compound, space group, case, experiment, functional, remark, result
La3Al2O7, I4/mmm, -, -, r²SCAN, -, cell volume per atom 12.0 Å^3/atom
O6Sc3Y, P21/m, (30-1) facet, -, r²SCAN, -, surface formation energy 1.20 J/m2
CuSb, P63/mmc, -, -, "r²SCAN, harmonic", -, "r2SCAN-calculated lowest optical vibrational frequency at Γ (minus sign for imaginary modes) 53 cm-1; highest Γ-point phonon frequency without LO-TO splitting (r2SCAN) 208 cm-1; lowest cell-doubling phonon frequency (r2SCAN, negative if imaginary) 48 cm-1; largest imaginary phonon frequency (r2SCAN, given as negative, 0 if none) 0 cm-1; maximum phonon frequency (r2SCAN) 212 cm-1; mean phonon wavenumber at the r²SCAN level 115 cm-1"
InTe, Fm-3m, -, InTe (I4/mcm): formation enthalpy = -17.2 kcal/mol (298 K), r²SCAN, -, formation energy from the elements -0.39 eV per atom
BeAu2SiTe4, I-4, -, -, HSE06+D3, -, theoretical minimum direct band gap 1.26 eV; mass per unit volume 7.53 g/cm3; energy relative to the most stable decomposition products 53 meV atom⁻¹
Ir2P2Tm, P4/nmm, -, -, r²SCAN, 4f moments left out, magnetic moment 0.00 Bohr magnetons per atom
Co2GeTi, F-43m, -, -, "r²SCAN, from the optical spectrum", -, intraband plasma energy ħω_p 1.88 eV
Au2F8Pb, P-1, -, -, r²SCAN+rVV10, -, magnetic moment 0.00 Bohr magnetons per atom
wurtzite-stannite Cu2CdGeS4, Pmn21, -, volume = 19.85 Å³/atom (diffraction), r²SCAN, -, cell volume per atom 19.8 Å^3/atom
HgCd4O5, I4/m, -, -, r²SCAN+rVV10, -, magnetic moment 0.00 Bohr magnetons per atom
ordered Ta0.5Nb0.5C, R-3m, (10-14) facet, -, r²SCAN, -, surface formation energy 1.62 J/m2
Ca3PdSi3, C2/m, -, -, r²SCAN, -, bulk modulus B 68 GPa
ErInPd, P-62m, (30-32) facet, -, r²SCAN, -, electron work function 3.76 eV
In2Li2S6Si, Cc, -, -, "at 0 K, r²SCAN", -, maximum r_ij^S 1.94 pm/V; maximum clamped EO figure of merit n³r/ε_r (ε_r in the field direction) 2.03 pm/V; clamped Pockels figure of merit n³r maximised over direction 19.8 pm/V
GaSe2Y3, C2/m, "temperature: 300, grain: 20", -, r²SCAN, "without scattering by electrons; metallic, and in good metals electrons carry most of the heat; the lattice part leaves out scattering by electrons, so may be too high", "κ_L along the highest-κ direction at 300 K (r2SCAN, BTE) 13.19 W/m·K; directionally averaged lattice thermal conductivity κ_l at 300 K for a monoisotopic composition (Peierls–Boltzmann equation, r2SCAN) 12.50 W/m·K; r2SCAN phonon thermal conductivity in the a direction at 300 K from Boltzmann transport theory 12.72 W/m·K; κ_lat,b (300 K, BTE, r2SCAN) 10.58 W/m·K; κ_L,c(300 K) from DFT (r2SCAN) + phonon BTE 12.94 W/m·K"
N6W5, P63/mcm, -, -, r²SCAN+rVV10, -, magnetic moment 0.00 Bohr magnetons per atom
CuKS3Zr, Cmcm, -, -, HSE06, -, magnetic moment 0.00 Bohr magnetons per atom
chalcopyrite AgGaTe2, -, -, -, "AMSET without the carriers' screening of phonons (r²SCAN's bands fitted to HSE06's, with spin-orbit coupling)", -, "fraction of hole scattering due to polar phonons in the pure crystal at 300 K 95 %; ratio of the maximum p-type power factor along the best axis to the worst-axis power factor at the same carrier concentration (AMSET, 300 K) 1.3; doping-optimised p-type AMSET power factor along the most favourable axis at 300 K 11.3 μW/(cm K²); AMSET electrical conductivity at 300 K for a hole concentration of 10¹⁹ cm⁻³ 145 S/cm; AMSET carrier mobility at a p-type doping level of 10¹⁹ cm⁻³ and T = 300 K 91 cm² V⁻¹ s⁻¹"
As2NbNi, Pnma, gap: HSE06, -, an index that was given by hand, with an index that was given by hand, reticle-induced offset in best focus between two pitches 7.6 nm; film thickness required to reach an optical density of 3 at 193 nm 51 nm; dense L/S contrast of the mask 94.6 %; film refractive index at 193 nm 1.66; Im(ñ) of the film at 193 nm 2.10
ordered Mg0.5Zn0.5S, P-4m2, -, -, r²SCAN's bands fitted to HSE06's (with spin-orbit coupling), -, HSE06+SOC band gap of the bands used 3.83 eV
Cu2Y, Imma, (011) facet, -, r²SCAN, -, surface formation energy 1.19 J/m2
ZnBeO2, I-42d, -, -, r²SCAN, -, bulk modulus B 180 GPa
Ba4BiO6, R-3c, -, -, r²SCAN, the magnetic order is undecided, maximum local moment m_max 0.13 μ_B; μ_0M 0.05 T; modulus of the electron spin polarization P(E_F) 48 %
Ba2Nb2O7, P-1, "gap: G0W0, wavelength: 800, thickness: 500", -, r²SCAN with independent particles and G0W0's gap, -, spread in the absorption edge across light polarizations 0.07 eV; linear absorption coefficient at a wavelength of 800 nm 0.00 per μm; theoretical maximum solar cell efficiency for a film 500 nm thick 0.0 %; independent-particle electronic dielectric constant 3.31; Abbe's number 49.9